Simulation summary

Compound; Symmetry; Case; Method; Remark; Result; experimental value
La2 O6 Ru1 Ti1; P4/mmm; -; PW91; -; DOS within ~0.2 eV of E_F 0.250 states/eV per atom; -
Al3As2PO12; C2; +1.6% uniaxial strain along [001], other dimensions held; CHGNet 0.3.0 (machine-learned potential); -; "energy relative to the unstrained structure 0.608 meV per atom; uniaxial tensile stress (negative in compression) 0.862 GPa"; -
Al2 Cu1 Ir1; P4/mmm; (100) plane strained biaxially by -1%; PET-OMat-S (machine-learned potential); -; minimum optical phonon frequency ω_min at the Γ point (imaginary modes negative) 114.4 cm-1; -
trigonal Te; P3121; -; MS2; -; atomic volume 32.6 Å^3/atom; volume 33.77 Å³/atom (diffraction)
ZrGeO4; I-4m2; -1.5% biaxial strain in the (110) plane; PBEsol; -; atomic volume 12.3 Å^3/atom; unstrained ZrGeO4 (I41/a): volume 10.41 Å³/atom (diffraction)
Se1 Sn2 Te1; Pmn21; -; HSE06; -; calculated electronic band gap 0.79 eV; -
Hf1 Ir2; Fd-3m; -; PBEsol; -; "density 19.06 g/cm^3; nearest-neighbor distance averaged over all atoms 2.737 Å; unit-cell parameter a 7.320 Å; mean bond length between the Ir site and its 6 nearest neighbours 2.588 Å"; -
C1 N2 Nb3; C2/m; -; PBE; without LO-TO splitting; highest Γ-point phonon frequency 672 cm-1; -
Sn2Sb2Se5; Cm; +1.6% biaxial strain in the (001) plane; PBEsol; -; "unit-cell parameter a 13.21 Å; b-axis lattice constant 5.904 Å; cell parameter along the c axis 9.286 Å; density 5.765 g/cm^3; nearest-neighbor distance averaged over all atoms 2.767 Å; smallest first-neighbour distance of selenium 2.718 Å"; -
N6 Ti5 Zr1; C2/m; (001) plane strained biaxially by -1%; r2SCAN; -; atomic volume 9.9 Å^3/atom; -
Co1 Ge1 Pt1; F-43m; -; PET-OMat-S (machine-learned potential); -; atomic volume 15.2 Å^3/atom; -
Ge3 N8 Si3; P-6; (0001) in-plane biaxial strain of +1.5%, no out-of-plane cell relaxation; PBE; -; "nearest-neighbor distance averaged over all atoms 1.791 Å; smallest first-neighbour distance of nitrogen 1.761 Å; largest N–ligand distance in the first coordination shell 1.892 Å"; -
In2Ga5P7; R3m; +0.75% biaxial strain in the (0001) plane; PBE; -; electron band mass 0.08 m_0; -
Co4GaGe3; Pmc21; at 6 GPa; PBE; -; "unit-cell parameter a 3.767 Å; b-axis lattice constant 11.02 Å; cell parameter along the c axis 4.935 Å; density 8.485 g/cm^3; nearest-neighbor distance averaged over all atoms 2.371 Å; smallest first-neighbour distance of gallium 2.373 Å"; -
Pb2BiTaO6; Amm2; -; PBEsol; -; largest Ta–ligand distance in the first coordination shell 1.916 Å; -
γ′-Fe4C; Pm-3m; -; PBE; -; "density 7.325 g/cm^3; nearest-neighbor distance averaged over all atoms 2.038 Å; unit-cell parameter a 3.765 Å; mean distance between the Fe site and its first-shell neighbors 2.402 Å"; -
N2 Ta1 V1; P-3m1; -; PBE; -; minimum optical phonon frequency ω_min at the Γ point (imaginary modes negative) 205.8 cm-1; -
Ag1 As2 Ba1 Rh1; I-4m2; (001) plane strained biaxially by -1.5%; PBE; -; "DOS within ~0.2 eV of E_F 0.798 states/eV per atom; energy relative to the unstrained structure 1.922 meV per atom; average of the two in-plane principal stresses (tension taken as positive) -0.863 GPa"; -
WC-type tungsten mononitride; -; (0001) plane strained biaxially by +2%; PET-MAD-S 1.6 (machine-learned potential); -; minimum optical phonon frequency ω_min at the Γ point (imaginary modes negative) 382.5 cm-1; -
Ru2Co2PtSi10; R3m; -; MACE-MPA-0 (machine-learned potential); -; B_0 162 GPa; -
orthorhombic strontium hydride; -; (001) in-plane biaxial strain of -3.6%, no out-of-plane cell relaxation; PBE; -; "hole effective mass (harmonic mean over directions) 2.341 m_0; energy relative to the unstrained structure 12.02 meV per atom; average of the two in-plane principal stresses (tension taken as positive) -3.665 GPa"; -
diamond cubic silicon; Fd-3m; -; rSCAN; -; atomic volume 20.1 Å^3/atom; volume 20.02 Å³/atom (298 K, diffraction)
Pb1 S1 Sn1 Te1; Pmmn; +2.4% [001] uniaxial strain, lateral dimensions fixed; PET-OMat-S (machine-learned potential); -; minimum optical phonon frequency ω_min at the Γ point (imaginary modes negative) -40.62 cm-1; -
NbMo; Cmmm; -; PBE; -; atomic volume 16.8 Å^3/atom; -
C2 Hf1 W1; P4/mmm; lattice parameters set to HfTaC2 values; PET-MAD-S 1.6 (machine-learned potential); without LO-TO splitting; highest Γ-point phonon frequency 617 cm-1; -
AgI; Fm-3m; -0.8% biaxial strain in the (001) plane; PET-OMAD-S+D3(BJ) (machine-learned potential); -; "energy relative to the unstrained structure 1.076 meV per atom; average of the two in-plane principal stresses (tension taken as positive) -0.859 GPa"; -
Al1 Co2 Ni1; P21/m; -; PBEsol; -; "density 7.628 g/cm^3; nearest-neighbor distance averaged over all atoms 2.409 Å; unit-cell parameter a 4.997 Å; b-axis lattice constant 2.591 Å; cell parameter along the c axis 6.847 Å; lattice angle β of the conventional cell 91.83 degrees"; -
cubic zirconium oxysulfide; -; -; PBEsol; -; "elastic tensor component C44 57.54 GPa; VRH Poisson's ratio 0.332; polycrystalline P-wave velocity 6.551 km/s; shear sound speed (polycrystalline) 3.289 km/s; elastic-constant Debye temperature T_D 442.6 K"; -
PX-phase lead titanate; -; -; PBE0; -; calculated smallest valence-to-conduction band gap at the same k-point 4.372 eV; -
spinel magnesium orthosilicate; -; shear strain of +5.4% between the [001] and [110] directions; rigid-ion Morse (force field); without LO-TO splitting; highest Γ-point phonon frequency 885 cm-1; unstrained Mg2SiO4 (Fd-3m): highest zone-centre phonon 834 cm⁻¹ (Raman)
Hf1 O6 Sr2 Ti1; P4/mmm; under 5 GPa pressure; PBE; -; atomic volume 12.9 Å^3/atom; -
Ge1 O4 Si1; P3; ordering with P3 symmetry, 62% of pairs unlike; SevenNet-0 (machine-learned potential); -; heat of formation -2.23 eV/atom; -